First-principles data

According to DFT (PBEsol), MgGeN2 [R3m] (-1.6% biaxial strain in the (0001) plane) has a V/N of 11.7 Å³/atom.
At the DFT (r2SCAN) level, CsCl-type cesium iodide [No. 221] (at p = 1.5 GPa) shows a V/N of 44.6 Å³/atom. Experimentally, CsI (Pm-3m) at ambient pressure has a volume of 47.62 Å³/atom (diffraction).
At the DFT (r2SCAN) level, CoCdCr4O8 (cobalt cadmium chromium oxide) [No. 216] (remark: not the ground state) shows a V/N of 11.0 Å³/atom.
At the DFT-LDA level, rutile hafnium dioxide shows a V/N of 12.1 Å³/atom. When HfO2 (P21/c) is measured, the volume is 11.53 Å³/atom (diffraction).
At the DFT (r2SCAN) level, HgPbSTe [No. 160] shows a V/N of 28.8 Å³/atom.
According to DFT (PBEsol), ordered Ge1.5Si1.5N4 [No. 5] (biaxially strained by +3% in the (100) plane) has a V/N of 10.7 Å³/atom.
According to PET-OMat-S (machine-learned potential), TiV3O8 (titanium vanadium oxide) [No. 10] (at p = 5 GPa) has a V/N of 10.2 Å³/atom.
According to MACE-MPA-0 (machine-learned potential), ordered Cd0.8Hg0.2S0.4Te0.6 [No. 8] (biaxially strained by +1% in the (100) plane) has a V/N of 32.6 Å³/atom.
According to PET-OMat-S (machine-learned potential), alpha-GeTe [R3m] (-1.5% biaxial strain in the (0001) plane) has a V/N of 28.1 Å³/atom. Measurements on unstrained GeTe (Fm-3m) find a volume of 26.81 Å³/atom (diffraction).
At the DFT (PBE) level, RbNiFeAs2 (rubidium nickel iron arsenide) [No. 119] shows a V/N of 21.1 Å³/atom.
According to PET-OMat-S (machine-learned potential), hexagonal nickel(II) telluride has a V/N of 18.4 Å³/atom. Measurements on NiTe (P63/mmc) find a volume of 18.15 Å³/atom (diffraction).
According to PET-OMAD-S (machine-learned potential), Sn2PbSi5 (tin lead silicide) [No. 35] has a V/N of 25.4 Å³/atom.
According to rigid-ion Morse (force field), Ba2SnTiO6 (barium tin titanium oxide) [No. 38] (remark: doubtful) has a V/N of 13.4 Å³/atom.
According to WC, intermetallic PdFe [No. 221] (remark: not the ground state) has a V/N of 13.7 Å³/atom.
According to PBE+D3(BJ), zinc-blende cadmium telluride [No. 216] has a V/N of 35.2 Å³/atom. Experiment gives CdTe (F-43m) a volume of 34.01 Å³/atom (diffraction).
At the DFT (PBEsol) level, Sc3GaO6 [R3] shows a V/N of 11.1 Å³/atom.
According to DFT (PBE), Cs2LaTa2O8 (cesium lanthanum tantalum oxide) [No. 123] (uniaxial strain ε = -1.6% along [100]) has a V/N of 18.0 Å³/atom.
At the SevenNet-l3i5 (machine-learned potential) level, LuTaO4 [P-4m2] (at 5 GPa) shows a V/N of 10.8 Å³/atom. Experiment gives LuTaO4 (P2/c) at ambient pressure a volume of 11.92 Å³/atom (diffraction).
At the EAM (force field) level, hcp palladium [No. 194] (initial structure: hcp) shows a V/N of 14.7 Å³/atom. As measured, Pd (Fm-3m) has a volume of 14.71 Å³/atom (diffraction).
According to PET-OMat-S (machine-learned potential), In7P5As2 [Imm2] (Imm2 order with 29% unlike pairs) has a V/N of 27.3 Å³/atom.
According to DFT (PBEsol), YGe2NbO8 [No. 82] has a V/N of 10.5 Å³/atom.
According to DFT (PBEsol), Sc3InN4 [R-3m] (-4.5% uniaxial strain along [0001]) has a V/N of 11.2 Å³/atom.
According to SevenNet-0 (machine-learned potential), CaYSbS [No. 123] has a V/N of 27.6 Å³/atom.
At the DFT-LDA level, ZrWO5 [I4mm] (at 7.5 GPa) shows a V/N of 18.2 Å³/atom.